DFT results

Calculations on Al5Cu (100) (space group Cmmm) (3.9 Å thick film) with LDA (remark: doubtful: it includes the strain energy of another functional's geometry) yield a γ_surf of 1.35 J/m².

Calculations on ilmenite-type manganese metagermanate (space group R-3) with vdW-DF-C09 yield a largest local spin magnetic moment μ_spin of 4.465 μ_B. Measurements on it find an ordered moment of 4.6 μB (for Mn, 4.2 K, time-of-flight neutron powder diffraction).